Re-Pt compound RePt$_9$ (P$\bar{6}$m2) by PET-OMAD-S (machine-learned potential) -> atomic volume 15.0 Å³/atom
ordered Ba$_{1.5}$Sr$_{0.5}$Bi (Immm), +1.5% biaxial strain in the (010) plane by PET-OMat-S (machine-learned potential) -> energy relative to the unstrained structure 2.756 meV atom⁻¹, mean in-plane normal stress in the tension-positive convention 0.635 GPa
Ca-Zn compound CaZn$_5$ (P6/mmm) by GGA-PBEsol -> D(E) averaged from about 0.2 eV below to about 0.2 eV above E$_F$ 0.347 states/eV per atom, melting point 974.1 K; vs observed: melting point = 680 °C (hexagonal)
wurtzite ZnS (P6$_3$mc), started as wurtzite by Stillinger-Weber (force field) -> atomic volume 19.7 Å³/atom; vs observed: volume = 19.81 Å³/atom (diffraction)
W$_3$Sb$_7$ (tungsten antimonide) (Im$\bar{3}$m) by SevenNet-0 (machine-learned potential) -> min. optical phonon freq. at Γ (imag. as negative) 30.28 cm^-1
Y-Pt-Zn compound Y$_2$PtZn (P4/mmm), -0.5% biaxial strain in the (001) plane by GGA-PBE -> atomic volume 22.1 Å³/atom
ordered SnS$_{0.5}$Te$_{0.5}$ (Pm), on the lattice of Ge2STe by r2SCAN+SOC (remark: doubtful) -> Fermi-surface average of v$_F$ 4.826 10⁵ m/s
MnWO4 (Cmmm), spins alternating (110) planes by GGA-PBEsol -> atomic volume 10.6 Å³/atom; vs observed: MnWO4 (P2/c): volume = 11.53 Å³/atom (diffraction)